When GeSi3O8 (No. 12) (+2.25% (010) biaxial strain, out-of-plane dimension fixed) is calculated with PBE, the mh* (harmonic average over directions) is 1.402 m0. When CaLa2HfO6 (No. 14) is calculated with LDA, the mh* (harmonic average over directions) is 2.694 m0. We ran PBE+D3(BJ) on In2Al3As5 (No. 5) (under biaxial strain of -1% in the (001) plane) and found that its mh* (harmonic average over directions) is 0.149 m0. We ran r2SCAN on CaGa2Se4 (No. 82) and found that its mh* (harmonic average over directions) is 1.083 m0. We ran r2SCAN+D3(BJ) on AlF3 (Pm-3m) (+2% biaxial strain in the (001) plane) (remark: doubtful) and found that its mh* (harmonic average over directions) is 2.383 m0. When TiWO5 (No. 107) is calculated with LDA+U (remark: doubtful), the mh* (harmonic average over directions) is 1.450 m0. When HfSiO4 (No. 141) is calculated with PBEsol, the mh* (harmonic average over directions) is 2.336 m0. When ScTaO4 (No. 119) is calculated with LDA, the mh* (harmonic average over directions) is 1.759 m0. We ran PBEsol+U on TiO2 (No. 102) and found that its mh* (harmonic average over directions) is 2.268 m0. Measurements on TiO2 (anatase, I41/amd) find a hole mass of 0.8 m_e. We ran r2SCAN on CdZnSc4O8 (F-43m) and found that its mh* (harmonic average over directions) is 0.992 m0. When a sheet of GeS is calculated with PBEsol, the mh* (harmonic average over directions) is 0.175 m0 and the average in-plane Young's modulus Y2D is 38.19 N/m. We ran r2SCAN on RbKNb2O6 (No. 123) (-0.8% strain applied along the [001] axis) (remark: doubtful) and found that its mh* (harmonic average over directions) is 1.467 m0. We ran GLLB-SC on 2H-WSe2 (P63/mmc) (+1% biaxial strain in the (0001) plane, other dimensions held) and found that its mh* (harmonic average over directions) is 0.821 m0. Experiment gives WSe2 (1H monolayer, P63/mmc) a hole mass of 0.4 m_e (monolayer, doped, scanning SET compressibility). We ran r2SCAN on LiTlCl3 (No. 225) and found that its mh* (harmonic average over directions) is 0.594 m0. When B5P3Sb2 (No. 160) is calculated with r2SCAN, the mh* (harmonic average over directions) is 0.260 m0. We ran PBE on Cu2GaAlO4 (No. 164) (remark: doubtful) and found that its mh* (harmonic average over directions) is 3.382 m0.